PbGeP2 in P3m1, -3.6% biaxial strain in the (0001) plane, other dimensions held
functional: LDA
theoretical band gap: 0.00 eV

InGaAlAs3 in P3m1
functional: HSE06
theoretical band gap: 1.04 eV

AlBN2 in P3m1
functional: r2SCAN+rVV10
theoretical band gap: 2.46 eV

Sb2Se2Te in R-3m, +2% (0001) biaxial strain
functional: LDA (VWN)
remark: doubtful: the gap is so narrow that the bands may be crossed or inverted
theoretical band gap: 0.03 eV

PbHgTe2 in R3m, +3.6% biaxial strain in the (0001) plane
functional: LDA
theoretical band gap: 0.45 eV

CdHgCl4 in C2/m
functional: LDA
theoretical band gap: 2.08 eV

TiVO4 in Pmn21, +0.5% biaxial strain in the (001) plane
functional: PBE
theoretical band gap: 0.00 eV

LuTaO4 in P-4m2
functional: PBEsol
theoretical band gap: 2.04 eV

Ti3Nb2VN6 in Amm2, +1.5% (001) biaxial strain
functional: r2SCAN
theoretical band gap: 0.00 eV

gamma-GaSe in R3m, +3% biaxial strain in the (0001) plane, other dimensions held
functional: HSE06@PBE
theoretical band gap: 0.88 eV
experiment: unstrained GaSe (R3m): band gap = 2.0 eV

ordered CdSe0.25S0.25Te0.5 in Pm, (001) plane strained biaxially by +2.4%, remaining dimensions unchanged
functional: PBEsol
theoretical band gap: 0.00 eV

TiO2 in P3221
functional: HSE06
theoretical band gap: 4.99 eV
experiment: TiO2 (phase not stated): band gap = 3.2 eV (pure)